Computed values

| formula | space group | system | observed | method | result |
|---|---|---|---|---|---|
| HfCuGe2 | P4/nmm | - | - | r2SCAN | shear modulus 77 GPa; Young's modulus 194 GPa |
| AcRhTe | P2₁3, No. 198 | - | - | r2SCAN+rVV10 | volume 27 Å³/atom |
| BaAlGeBi | I4/mmm, No. 139 | - | - | PBE | volume 30 Å³/atom |
| LiRh₂Si₂ | I4/mmm, No. 139 | - | - | PBE | volume 16 Å³/atom |
| MnTi₂Br₈ | C2/m, No. 12 | - | - | r2SCAN+U+rVV10 | formation energy -1.4 eV/atom |
| Cr₇Se₉Br₃ | Cm, No. 8 | - | - | r2SCAN | density 5.18 g/cm³; energy above competing phases 33 meV/atom; cohesive energy 3.55 eV/atom |
| InAl₃As₄ | I4̄2m, No. 121 | - | - | HSE06 | calculated least direct gap 2.16 eV |
| trigonal Cs₃Bi₂Cl₉ | - | start: HSE06 | Cs3Bi2Cl9 (Pnma): optical gap = 3.28 eV (the energy of the exciton peak, at room temperature, by spectroscopic ellipsometry, on a single crystal) | GW (G0W0 from HSE06) | calculated band gap 5.3 eV |
| LiZnGa3P4 | P-43m | - | - | r2SCANh | volume 19 Å³/atom |
| Mn2TiRuO6 | P1 | - | - | r2SCAN+U | largest atomic moment 4.05 μB; magnetisation 0.85 T; lead of parallel spins over the best other order 32 meV per magnetic atom |
| NiFe2O4 | R3m | - | NiFe2O4 (inverse spinel, Fd-3m): ordered moment = 4.86 μB (for Fe, tetrahedral A site, neutron diffraction); NiFe2O4 (spinel, Fd-3m): saturation magnetisation = 0.339 T (298 K) | r2SCAN+U | largest atomic moment 3.96 μB; magnetisation 0.79 T; lead of parallel spins over the best other order -131 meV per magnetic atom |
| ScNi₃B₂ | P6₂22, No. 180 | - | - | r2SCAN | net magnetic moment 0.0 μB/atom |
| Ba₂PbMnO₆ | Fm3̄m, No. 225 | - | - | PBE | net magnetic moment 0.3 μB/atom |
| Ba₂ScIrO₆ | Fm3̄m, No. 225 | - | - | r2SCAN | energy given off on taking up CO2 1.41 eV per molecule; mass that the first step takes up as CO2 9.1 % |
| hexagonal antiperovskite Ba₃SbN | - | - | - | r2SCAN+rVV10 | density 5.59 g/cm³; energy above competing phases -146 meV/atom; cohesive energy 3.99 eV/atom |
| W₃TeSe₅ | Cm, No. 8 | - | - | optB86b-vdW | net magnetic moment 0.0 μB/atom |